Simulation summary

K$_2$SeS$_2$O$_6$ (space group P2$_1$/c, #14) by r2SCAN → volume per atom 18.6 Å^3/atom [experiment: volume 18.40 Å³/atom (diffraction)]
Mn$_2$Er$_2$O$_7$ (space group Fd-3m, #227) by r2SCAN+U → mean atomic spin moment of manganese including its induced spin density 3 μ_B
HfAuN (space group R-3m, #166) by HSE06 → theoretical E$_g$^dir 0.73 eV, theoretical band gap with SOC 0.00 eV
Ag$_2$Y$_2$La (space group Cmcm, #63) by r2SCAN → hyperbolic bandwidth 0.00 eV, average interband ε₂ between 800 and 2500 nm 37